Calculated properties

rhombohedral W-Mn compound W4Mn3 (space group R-3m, no. 166); SevenNet-0 (machine-learned potential); shear modulus (Hill average): 28.90 GPa; Young's modulus (Hill average): 83.19 GPa; elastic constant C11: 273.2 GPa; elastic constant C12: 209.6 GPa; elastic constant C13: 190.5 GPa; elastic constant C33: 325.7 GPa
ScGa2AlN4 (space group Pmm2); PET-OMat-S (machine-learned potential); shear modulus (Hill average): 73.06 GPa; Young's modulus (Hill average): 190.2 GPa; Poisson's ratio (Hill average): 0.301; longitudinal speed of sound in a polycrystal: 7.507 km/s; transverse speed of sound in a polycrystal: 4.003 km/s; elastic Debye temperature: 578.8 K
hexagonal niobium aluminum carbide Nb2AlC (space group P63/mmc, no. 194), fixed Zr2AlC cell; SevenNet-0 (machine-learned potential); shear modulus (Hill average): 30.81 GPa; Young's modulus (Hill average): 80.78 GPa; elastic constant C11: 125.1 GPa; elastic constant C12: 40.12 GPa; elastic constant C13: 45.13 GPa; elastic constant C33: 131.3 GPa; vs observed: unstrained Nb2AlC (P63/mmc): shear modulus = 117 GPa (polycrystal, ultrasonic speeds of sound), Young's modulus = 286 GPa (polycrystal, ultrasonic speeds of sound)
monoclinic Ni-Ag-Al compound Ni3Ag2Al (space group C2/m, no. 12); PET-OMat-S (machine-learned potential) (remark: doubtful: the cell is unstable against strain in DFT); shear modulus (Hill average): 28.14 GPa; Young's modulus (Hill average): 79.22 GPa; Poisson's ratio (Hill average): 0.408; longitudinal speed of sound in a polycrystal: 4.577 km/s; transverse speed of sound in a polycrystal: 1.806 km/s; elastic Debye temperature: 256.3 K